Simulation summary

Calculations on Sr2AlRhO6 (space group Fm-3m) with r2SCAN meta-GGA yield a maximum magnetic moment on an individual atom of 0.74 Bohr magnetons, a magnetisation μ_0M of 0.00 T, an absolute value of the spin polarization at E_F of 0.0 % and an E(lowest non-FM order) − E(FM) of -12 meV per magnetic atom.
With r2SCAN meta-GGA, we obtain for Li3V5O8 (space group R-3m) (remark: the magnetic order is undecided) a maximum magnetic moment on an individual atom of 1.80 Bohr magnetons, a magnetisation μ_0M of 0.13 T, an absolute value of the spin polarization at E_F of 11 % and an E(lowest non-FM order) − E(FM) of -205 meV per magnetic atom.
With r2SCAN meta-GGA, we obtain for Gd2FeTe4 (space group Fd-3m) (remark: the magnetic order is undecided) a maximum magnetic moment on an individual atom of 7.07 Bohr magnetons, a magnetisation μ_0M of 0.88 T and an E(lowest non-FM order) − E(FM) of 0.0 meV per magnetic atom.
With r2SCAN+rVV10, we obtain for CsMn2AsPo (space group C2/m) a maximum magnetic moment on an individual atom of 4.08 Bohr magnetons, a magnetisation μ_0M of 0.00 T and an E(lowest non-FM order) − E(FM) of -354 meV per magnetic atom.
With r2SCAN+rVV10, we obtain for UPSe (space group P4/nmm) (remark: the magnetic order is undecided) a maximum magnetic moment on an individual atom of 2.26 Bohr magnetons, a magnetisation μ_0M of 0.45 T, an absolute value of the spin polarization at E_F of 77 % and an E(lowest non-FM order) − E(FM) of 1 meV per magnetic atom. When it is measured, the ordered moment is 1.35 μB (for U, 4 K, neutron powder diffraction). When UPSe (I4/mmm) is measured, the saturation moment per atom is 0.3433 μB (5 K, spontaneous moment from easy-axis magnetisation).
Calculations on MoMnP (space group P-62m) with r2SCAN meta-GGA yield a maximum magnetic moment on an individual atom of 2.52 Bohr magnetons, a magnetisation μ_0M of 0.00 T, an absolute value of the spin polarization at E_F of 0.0 % and an E(lowest non-FM order) − E(FM) of -112.2 meV per magnetic atom.
With r2SCAN+U, we obtain for Zn3MnO4 (space group Pmn21) (remark: the magnetic order is undecided) a maximum magnetic moment on an individual atom of 4.06 Bohr magnetons, a magnetisation μ_0M of 0.60 T and an E(lowest non-FM order) − E(FM) of 0.0 meV per magnetic atom.
Calculations on Sr2CoO3Cl (space group Pmmn) with r2SCAN+rVV10 yield a maximum magnetic moment on an individual atom of 2.68 Bohr magnetons and a magnetisation μ_0M of 0.00 T. When Sr2CoO3Cl (P4/nmm) is measured, the ordered moment is 2.82 μB (for Co, 3 K, neutron powder diffraction).
With r2SCAN+U, we obtain for LiNi(SO4)(OH) (space group P-1) a maximum magnetic moment on an individual atom of 1.72 Bohr magnetons, a magnetisation μ_0M of 0.00 T and an E(lowest non-FM order) − E(FM) of -5 meV per magnetic atom.
With r2SCAN+U, we obtain for Mn3F8 (space group P-1) a maximum magnetic moment on an individual atom of 4.15 Bohr magnetons, a magnetisation μ_0M of 1.10 T and an E(lowest non-FM order) − E(FM) of 1 meV per magnetic atom.
Calculations on NaFeO3 (space group R-3) with r2SCAN+U yield a maximum magnetic moment on an individual atom of 2.68 Bohr magnetons, a magnetisation μ_0M of 0.00 T and an E(lowest non-FM order) − E(FM) of -87.6 meV per magnetic atom.
Calculations on perovskite strontium ferrate(IV) with r2SCAN meta-GGA yield a maximum magnetic moment on an individual atom of 3.18 Bohr magnetons, a magnetisation μ_0M of 0.81 T and an absolute value of the spin polarization at E_F of 10 %. Experiment gives it an ordered moment of 2.7 μB (cubic perovskite, for Fe, 77 K, stoichiometric, helical order) and a saturation moment per atom of 0.7 μB (in a saturating field, 4 K, pulsed-field magnetization along [111]).